{"compound": "orthorhombic TlAu3Rb2", "space_group": "Pmma", "lab value": "volume = 28.76 Å³/atom (293 K, diffraction)", "method": "r²SCAN", "mean atomic volume [Å3/atom]": 29.7}